- B33 nitinol (No. 63): PET-MAD-S 1.6 (machine-learned potential) cell volume per atom 13.6 Å³ per atom [measured: TiNi (P21/m): volume 13.69 Å³/atom (diffraction)]
- C49 titanium disilicide: DFT-LDA cell volume per atom 13.7 Å³ per atom [measured: TiSi2 (Fddd): volume 14.14 Å³/atom (diffraction)]
- B3 zinc oxide, +2.4% strain applied along the [110] axis: r²SCAN cell volume per atom 11.8 Å³ per atom [measured: unstrained ZnO (P63mc): volume 11.90 Å³/atom (298 K, diffraction)]
- rhombohedral antimony, at p = 0.5 GPa: GGA-PBE cell volume per atom 31.3 Å³ per atom [measured: Sb (R-3m) at ambient pressure: volume 30.21 Å³/atom (299 K, diffraction)]
- AlScN2 (No. 160): GGA-PBEsol cell volume per atom 12.3 Å³ per atom
- θ-tantalum nitride (No. 187), at p = 3 GPa: MS2 cell volume per atom 10.6 Å³ per atom [measured: TaN (P-6m2) at ambient pressure: volume 10.78 Å³/atom (diffraction)]
- antifluorite lithium telluride (No. 225), at p = 1.5 GPa: PBEsol+D3(BJ) cell volume per atom 20.2 Å³ per atom [measured: Li2Te (Fm-3m) at ambient pressure: volume 22.93 Å³/atom (diffraction)]
- Mg2BaSb2 (No. 164): PET-MAD-S 1.6 (machine-learned potential) cell volume per atom 32.5 Å³ per atom [measured: volume 31.92 Å³/atom (diffraction)]
- AlLiGeO4 (No. 82): DFT-LDA cell volume per atom 11.9 Å³ per atom [measured: AlLiGeO4 (R-3): volume 11.98 Å³/atom (diffraction)]
- zinc-blende ZnSe (No. 216), biaxial ε∥ = -1%, (111) plane: PET-OMat-S (machine-learned potential) cell volume per atom 23.3 Å³ per atom [measured: unstrained ZnSe (F-43m): volume 22.76 Å³/atom (diffraction)]
- InSc2Na3S6 (No. 12): PET-OMAD-S (machine-learned potential) cell volume per atom 20.1 Å³ per atom
- TaWMo2 (P2/m): EAM (force field) cell volume per atom 16.2 Å³ per atom
- MoTi (No. 221): DFT-LDA cell volume per atom 14.9 Å³ per atom
- CsCl-type HgLi: MS2 cell volume per atom 17.4 Å³ per atom [measured: volume 17.76 Å³/atom (diffraction)]
- 1T-tin disulfide, at p = 6 GPa: PBEsol+D3(BJ) cell volume per atom 19.1 Å³ per atom
- Ti3ZrN4 (No. 65): GGA-PBE cell volume per atom 10.3 Å³ per atom
- TlH3 (Pm-3m): GGA-PBEsol cell volume per atom 14.8 Å³ per atom
- zinc-blende ZnS, at p = 3 GPa: PBEsol+D3 cell volume per atom 18.5 Å³ per atom [measured: ZnS (F-43m) at ambient pressure: volume 20.51 Å³/atom (diffraction)]
- thallium indium disulfide-II: DFT-LDA cell volume per atom 23.0 Å³ per atom [measured: volume 23.39 Å³/atom (diffraction)]
- GaAlSb2 (No. 115): DFT-LDA cell volume per atom 28.1 Å³ per atom
- zinc-blende cadmium sulfide, +2.4% strain applied along the [111] axis: PBE+D4 cell volume per atom 25.4 Å³ per atom [measured: unstrained CdS (F-43m): volume 24.81 Å³/atom (diffraction)]
- alpha-magnesium antimonide, biaxial ε∥ = -3%, (0001) plane: LAK cell volume per atom 25.6 Å³ per atom [measured: unstrained Mg3Sb2 (P-3m1): volume 26.18 Å³/atom (diffraction)]
- gamma-vanadium dihydride, biaxial ε∥ = -0.5%, (001) plane: GGA-PBE cell volume per atom 6.2 Å³ per atom [measured: unstrained VH2 (Fm-3m): volume 6.49 Å³/atom (diffraction)]
- antifluorite potassium selenide (No. 225): GGA-PBEsol cell volume per atom 36.4 Å³ per atom [measured: volume 37.69 Å³/atom (diffraction)]
- GaBNP (No. 156), biaxial ε∥ = +3.6%, (0001) plane: TPSS cell volume per atom 12.7 Å³ per atom
- B2 RuSc (No. 221): DFT-LDA cell volume per atom 15.4 Å³ per atom [measured: volume 16.43 Å³/atom (diffraction)]
- rock-salt CaO (Fm-3m): GGA-PBEsol cell volume per atom 13.5 Å³ per atom [measured: volume 13.92 Å³/atom (300 K, diffraction)]
- lanthanum hexaboride (No. 221), at p = 10 GPa: PET-OMat-S (machine-learned potential) cell volume per atom 9.7 Å³ per atom [measured: LaB6 (Pm-3m) at ambient pressure: volume 10.26 Å³/atom (diffraction)]
- PdSr2O3 (No. 71): TPSS cell volume per atom 15.3 Å³ per atom [measured: volume 15.10 Å³/atom (diffraction)]
- rock-salt TaC (Fm-3m): PET-OMat-S (machine-learned potential) cell volume per atom 11.2 Å³ per atom [measured: volume 11.04 Å³/atom (diffraction)]
- TaVC2 (R3m): GGA-PBEsol cell volume per atom 12.4 Å³ per atom
- Mo (Im-3m): GGA-PBEsol cell volume per atom 15.3 Å³ per atom [measured: volume 15.58 Å³/atom (diffraction)]